Simulation summary

GaAl4As5 (I-4) by r²SCAN => energy of formation -0.6 eV/atom
lanthanum trialuminide (Pmmn) by SOGGA => energy of formation -0.4 eV/atom; vs lab value: LaAl3 (P63/mmc): formation enthalpy = -176 kJ/mol (powder, direct calorimetry)
YScAg2 (Fm-3m) by vdW-DF3-opt2 => energy of formation -0.3 eV/atom
cadmium metatantalate (C2/m) by r²SCAN => energy of formation -2.7 eV/atom
SrIr2Si2 (I4/mmm) by OFR2 => energy of formation -0.9 eV/atom
Cd3SnTe4 (R-3m) by r²SCAN+rVV10 (remark: doubtful: it includes the strain energy of another functional's geometry) => energy of formation -0.4 eV/atom
TaTi2Mo5 (I4/mmm) by PET-OMat-S (machine-learned potential) => energy of formation -0.1 eV/atom
SiGe7 (Pmm2) by PET-OMat-S (machine-learned potential) => energy of formation 0.0 eV/atom
Y2Ir6B (Fm-3m) by r²SCAN => energy of formation -0.7 eV/atom
Zr2Ge (P4/nmm) by r²SCAN+rVV10 => energy of formation -0.8 eV/atom
Cs3KGaI5 (P1) by r²SCAN => energy of formation -1.6 eV/atom
NaAgTe (F-43m) by WC (remark: doubtful: it includes the strain energy of another functional's geometry) => energy of formation -0.4 eV/atom
MgY2Te4 (R-3m) by r²SCAN+rVV10+SOC => energy of formation -1.4 eV/atom
SrHg2Al2 (I4/mmm) by GGA-PBEsol => energy of formation -0.4 eV/atom
L12 trinickel silicide by RPA@PBEsol (remark: doubtful: it includes the strain energy of another functional's geometry) => energy of formation -0.4 eV/atom; vs lab value: formation enthalpy = -149 kJ/mol (298 K)
Al2Te5 (I4/m) by r²SCAN => energy of formation -0.4 eV/atom